Compound, Space group, System, lab value, Theory, Volume [Å³ per atom]
ordered Ni2Ge0.25Si0.75, Pm, under uniaxial strain of -2.4% in the [001] direction, -, PET-OMAD-S (machine-learned potential), 10.8
cesium palladium bromide Cs2PdBr4, P4/mmm, -, -, PET-OMAD-S (machine-learned potential), 40.6
SrAs2V2O8, R-3, -, -, PBE+U, 13.3
ordered Hf1.5Ti0.5NbN3, C2/m, under uniaxial strain of +1.5% in the [001] direction, -, PET-OMat-S (machine-learned potential), 11.2
barium strontium tantalum oxide Ba3SrTa2O9, P-3m1, -0.8% isotropic strain within the (11-20) plane, unstrained Ba3SrTa2O9 (P63/mmc): volume = 16.34 Å³/atom (diffraction), PET-MAD-S 1.6 (machine-learned potential), 15.3
ZrPN3, Amm2, -, -, PBEsol, 14.5
ordered AuIn0.5Ga0.5O2, C2/m, -, -, MACE-MPA-0 (machine-learned potential), 14.0
B20 CoSi, -, under uniaxial strain of -1% in the [001] direction, -, PBEsol, 10.6
TiMoSeTe3, P3m1, -3% uniaxial strain along [11-20], -, rev-vdW-DF2, 24.8
ordered PdGe0.5Si0.5, P2_1/m, -, -, r²SCAN, 15.5
SrSc2TiO6, R32, -, -, AM05, 12.6
Ga6BSb7, R3m, -, -, PBE, 28.3
ordered In0.6Al0.4As0.2Sb0.8, R3m, -, -, PBEsol, 31.1
RuZrS4, Cmmm, at 2.5 GPa, -, MACE-MPA-0 (machine-learned potential), 19.8
molybdenum indium telluride Mo3InTe3, P6_3/m, +1% isotropic strain within the (11-20) plane, -, PET-OMat-S (machine-learned potential), 26.9
ordered Si0.5Ge0.5, Imm2, -, -, GFN1-xTB (tight binding), 23.1
intermetallic HfCu, Pm-3m, -, -, PET-OMAD-S (machine-learned potential), 16.3
palladium germanide Pd2Ge, P6_3/mmc, -, -, PBEsol, 14.6
BaNCSCl, P2_1/m, under uniaxial strain of +1.5% in the [010] direction, unstrained BaNCSCl (P21/m): volume = 23.32 Å³/atom (diffraction), PBE, 24.3
platinum germanide PtGe, P6_3/mmc, -, PtGe (Pnma): volume = 16.08 Å³/atom (diffraction), LDA, 16.6
strontium silver thallium oxide Sr2AgTlO4, P4/mmm, -, -, PBE, 19.6
B2 ZnPd, -, -, ZnPd (P4/mmm): volume = 14.06 Å³/atom (diffraction), LDA, 13.2
MgZnW2O8, P2, -, -, PBEsol, 11.0
tantalum niobium nitride Ta2NbN3, R32, -0.8% isotropic strain within the (10-10) plane, -, r²SCAN, 10.7